First-principles data

Calculations on Be2PdS3 (space group P42/mmc) with HSE06 yield a formation energy of -1.0 eV per atom.
Calculations on Tc3Fe2RuGe2 (space group P-4m2) with r²SCAN yield a formation energy of -0.1 eV per atom.
With HSE06, we obtain for alpha-gallium oxide a formation energy of -1.9 eV per atom. As measured, Ga2O3 (C2/m) has a formation enthalpy of -1089 kJ/mol (298 K, Kubaschewski thermochemical tables).
With r2SCAN+rVV10, we obtain for Pb2(CN2)S (space group R-3m) a formation energy of -0.2 eV per atom.
Calculations on BaIr2P2 (space group I4/mmm) with r²SCAN yield a formation energy of -1.0 eV per atom.
With optB86b-vdW, we obtain for BaAuSb (space group P63/mmc) a formation energy of -1.0 eV per atom.
Calculations on CsSnI3 (space group Pmmm) with r²SCAN yield a formation energy of -1.0 eV per atom.
With r²SCAN, we obtain for CuScOS (space group P4/nmm) a formation energy of -2.1 eV per atom.
With HSE06, we obtain for Ca6SiN2Se (space group Cmmm) a formation energy of -1.0 eV per atom.
With r2SCAN+rVV10, we obtain for CdSbSe (space group R-3m) a formation energy of -0.4 eV per atom.
With BEEF-vdW, we obtain for RbNa2Sc(BO3)2 (space group P-3m1) a formation energy of -2.4 eV per atom.
With r²SCAN, we obtain for double perovskite Sr2ScTaO6 (space group P21/c) a formation energy of -3.5 eV per atom.
With r2SCAN+rVV10, we obtain for K2Cu3S3 (space group P-62m) a formation energy of -0.7 eV per atom.
With r²SCAN, we obtain for Mg2SnS4 (space group Cmmm) a formation energy of -1.2 eV per atom.
With r²SCAN, we obtain for PbV2O6 (lead metavanadate) (space group P-3) a formation energy of -2.3 eV per atom. Measurements on PbV2O6 (Pnma) find a formation enthalpy of -1842 kJ/mol (room-temperature solution calorimetry).
Calculations on Ti3O5F2 (space group I-4m2) with vdW-DF3-opt2 yield a formation energy of -3.3 eV per atom.
With r2SCAN+rVV10, we obtain for ZrCoSn (space group P-62m) a formation energy of -0.5 eV per atom.
With r²SCAN, we obtain for MgTi2O3 (space group R-3m) a formation energy of -2.8 eV per atom.
Calculations on CsCl-type TiFe with r²SCAN yield a formation energy of -0.2 eV per atom. Experimentally, it has a formation enthalpy of -45 kJ/mol, or -0.233 eV per atom (at 298 K, by solution calorimetry).
Calculations on LiPH2Se2 (space group C2/m) with r2SCAN+D4 yield a formation energy of -0.4 eV per atom.
Calculations on ZrTiNb8 (space group P4/mmm) with r²SCAN yield a formation energy of 0.1 eV per atom.
Calculations on Nb2AsS2 (space group R3m) with r²SCAN yield a formation energy of -1.0 eV per atom.
With rev-vdW-DF2, we obtain for InOI (indium oxyiodide) (space group Pmmn) a formation energy of -1.1 eV per atom.
Calculations on Li2PdPt (space group Pnma) with r2SCAN+rVV10 yield a formation energy of -0.5 eV per atom.
With PBE, we obtain for LuTh2Al6 (space group P6/mmm) a formation energy of -0.4 eV per atom.
With r2SCAN+rVV10, we obtain for CsSnI2Cl (space group Pmc21) a formation energy of -1.3 eV per atom.
With r2SCAN+rVV10, we obtain for CaBeC (space group Pnma) a formation energy of -0.2 eV per atom.
Calculations on TeSe (space group P2) with optB86b-vdW yield a formation energy of 0.0 eV per atom.
Calculations on La3RuIr2Sn3 (space group P-62m) with r²SCAN yield a formation energy of -0.8 eV per atom.
Calculations on RbAuCl3 (space group C2/m) with r2SCAN+rVV10 yield a formation energy of -1.3 eV per atom.
Calculations on Ca2Tl (space group P63/mmc) with r²SCAN yield a formation energy of -0.4 eV per atom.
With r²SCAN, we obtain for KNa(IO3)2 (space group Pc) a formation energy of -0.9 eV per atom.